DFT results

[rev-vdW-DF2] orthorhombic molybdenum trioxide in Cmcm, orthorhombic: volume = 12.7 Å³/atom [experimental value: MoO3 (Pnma): volume 12.69 Å³/atom (diffraction)]
[DFT (PBE)] orthorhombic ordered Ba0.5Sr0.5TiO3 in Amm2, orthorhombic, biaxially strained by -3% in the (001) plane: volume = 13.5 Å³/atom
[PET-OMAD-S (machine-learned potential)] rhombohedral In2CTe in R-3m, rhombohedral, under an applied pressure of 1.5 GPa: volume = 19.6 Å³/atom
[DFT (PBE)] beta-molybdenum disilicide in P6_222, hexagonal: volume = 13.5 Å³/atom [experimental value: MoSi2 (I4/mmm): volume 13.42 Å³/atom (diffraction)]